Computed values

Compound & Space group & Case & Method & Remark & Result & measured \\
\hline
RhPoBr & - & neutral V(Br) in a sheet, 36-atom cell, from the pure elements & DFT-HSE06 & - & energy of formation 2.58 eV & - \\
tetragonal WCo₂Ni (100) & I4̄m2, no. 119 & 3.5 Å film & optPBE-vdW & doubtful: it includes the strain energy of another functional's geometry & E_surf 3.08 J/m² & - \\
Bi4Sb2Se4Te5 & Cm & sheet, 1 layer & r²SCAN+rVV10 & doubtful: it includes the strain energy of another functional's geometry & formation energy from the elements -0.22 eV per atom & - \\
rhombohedral Nb₆Zn₇ & R3̄m, no. 166 & Ga(Zn) (6-fold site), 1 in 28 & DFT-PBEsol & - & DOS near E_F (about ±0.4 eV) 0.643 states/eV per atom & - \\
orthorhombic HfZrCuSi₄ (001) & Cmcm, no. 63 & 5.5 Å film & DFT-r2SCAN & - & work function Φ 4.38 eV & - \\
tetragonal VPd₆In & P4/mmm, no. 123 & - & DFT-r2SCAN & - & DOS near E_F (about ±0.4 eV) 0.700 states/eV per atom; spin polarisation near the Fermi level 32.72 %; largest single-site spin moment (m_max) 1.445 Bohr magnetons & - \\
LiCu2AgO4 & Pmm2 & - & HISS & doubtful: a missing or small moment may come from starting with too little spin, or none & calculated energy gap 0.00 eV & - \\
rhombohedral Bi & - & Rh(Bi), 1 in 32 & optB88-vdW & doubtful: it includes the strain energy of another functional's geometry & substitution energy 1.61 eV & - \\
monoclinic Cd₃Hg₂S₂Te₃ (010) & Cm, no. 8 & 4.4 Å film & DFT-HSE06 & - & ionisation energy 5.98 eV & - \\
Ti2PtSi2 & P4/mbm & (100) surface, 12.4 Å film & DFT-r2SCAN & - & DOS near E_F (about ±0.2 eV) 0.671 states/eV per atom & - \\
cubic ScCu₅ & F4̄3m, no. 216 & - & PET-MAD-S 1.6 (machine-learned potential) & - & bulk modulus K 114 GPa & - \\
monoclinic Cs₂SrZn₂Se₄ & C2/m, no. 12 & - & DFT-PBEsol & - & atomic volume 30.0 Å3/atom & - \\
trigonal InAl₄BAs₆ & P3m1, no. 156 & Ge(As) (site 4 of 6), 1 in 24 & DFT-PBEsol & doubtful: the moment doesn't fit the electron count, so bands are partly filled on this k-mesh & total magnetization of the cell 0.586 Bohr magnetons; largest single-site spin moment (m_max) 0.034 Bohr magnetons & - \\
CuGaSn2O6 & R3 & Bi substituting for Sn (site 2 of 2), 1 in 8 & DFT (LDA) & - & DOS near E_F (about ±0.4 eV) 0.493 states/eV per atom & - \\
cubic Zr₇Te & Fm3̄m, no. 225 & Br(Te), 1 in 4 & DFT-r2SCAN & - & substitution energy 2.10 eV & - \\
monoclinic Cd₂SnO₄ & C2/m, no. 12 & - & DFT-PBEsol & - & effective mass of electrons 0.22 m_0 & Cd2SnO4 (phase not stated): electron mass = 0.36 m_e (film, 7e+20 carriers per cm³, 298 K, degenerate n-type, sputtered, from real permittivity, optical Drude analysis) \\
Mg5Pd4In4 & P-1 & neutral Mg-on-In antisite, 26-atom cell & DFT-PBEsol & doubtful & DOS near E_F (about ±0.4 eV) 0.273 states/eV per atom & - \\
tetragonal IrIn₃ & P4₂/mnm, no. 136 & Al(In) (8-fold site), 1 in 24 & DFT-PBEsol & - & substitution energy -0.34 eV & - \\
tetragonal Mo₂CoNi & I4/mmm, no. 139 & neutral V(Mo), 32-atom cell & r²SCAN+rVV10 & - & DOS near E_F (about ±0.4 eV) 0.747 states/eV per atom; spin polarisation near the Fermi level 14.56 %; total magnetization of the cell 8.338 Bohr magnetons; largest single-site spin moment (m_max) 1.390 Bohr magnetons & - \\
rhombohedral Ta₃Ti₂V₂C₇ & R3̄m, no. 166 & - & PET-OMAD-S (machine-learned potential) & - & Voigt–Reuss–Hill shear modulus 171.5 GPa; polycrystalline Young's modulus (Hill) 427.2 GPa; C11 502.3 GPa; C12 157.4 GPa; C13 185.6 GPa; C33 459.2 GPa & - \\
hexagonal HfAuZn₄ (112̄0) & P6/mmm, no. 191 & 6.4 Å film & r²SCAN+D3(BJ)+SOC & - & work function Φ 4.56 eV & - \\
tetragonal Ta₂Pd₃ & I4/mmm, no. 139 & - & DFT-PBEsol & - & bulk modulus K 217 GPa & - \\
cubic Ba₂CoReO₆ & Fm3̄m, no. 225 & neutral Co(Re), 40-atom cell & WC & not the ground state; doubtful: the moment doesn't fit the electron count, so bands are partly filled on this k-mesh & total magnetization of the cell 14.67 Bohr magnetons; largest single-site spin moment (m_max) 2.391 Bohr magnetons & - \\
monoclinic Cs₃KNa₂As₂ & C2/m, no. 12 & - & DFT-r2SCAN & doubtful: the cell and its end members may not have kept one structure & excess enthalpy over a mechanical mixture of R3̄m Cs₃Na₃As₂ and R3̄m Cs₃K₃As₂ -11.55 meV atom⁻¹ & - \\
triclinic Pb₅Sn₂Se₇ & P1̄, no. 2 & In(Sn), 1 in 4 & DFT-r2SCAN & doubtful: it includes the strain energy of another functional's geometry & substitution energy -0.09 eV & - \\
orthorhombic Rb₂PdSe₂ & Immm, no. 71 & neutral Seᵢ, 35-atom cell & HISS & - & calculated maximum bandgap in the neighbourhood of the Fermi energy 2.254 eV; calculated HOMO-LUMO energy gap ΔE_HL 2.254 eV & - \\
monoclinic ZnIn₅Te₈ & C2, no. 5 & neutral V(Te) (site 4 of 4), 28-atom cell & r²SCAN+D4 & - & DOS near E_F (about ±0.4 eV) 0.068 states/eV per atom & - \\
hexagonal Hg₃AsS₄Cl & P6₃mc, no. 186 & I(Cl), 1 in 4 & DFT (LDA) & - & calculated maximum bandgap in the neighbourhood of the Fermi energy 1.507 eV; calculated HOMO-LUMO energy gap ΔE_HL 1.507 eV & undoped Hg3AsS4Cl (P63mc): band gap = 2.41 eV (optical absorption) \\
Pt2PdIn4 & R-3m & - & PET-OMAD-S (machine-learned potential) & - & bulk modulus K 103 GPa & - \\
cubic LiCu₃ZrSe₄ & P4̄3m, no. 215 & - & DFT-HSE06 & - & formation energy from the elements -0.91 eV per atom & - \\
HfTaGe & Pnma & - & MACE-MPA-0 (machine-learned potential) & - & Voigt–Reuss–Hill shear modulus 92.08 GPa; polycrystalline Young's modulus (Hill) 236.3 GPa; maximum phonon frequency at Γ (simulation cell) 241.8 cm-1; Hill-averaged Poisson ratio 0.283; polycrystalline longitudinal sound velocity 4.781 km s⁻¹; polycrystalline transverse sound velocity 2.630 km s⁻¹ & - \\
hexagonal ScHfZr₆ & P6̄m2, no. 187 & neutral Zrᵢ, 24-atom cell, from the pure elements & DFT-r2SCAN & - & energy of formation 2.92 eV & - \\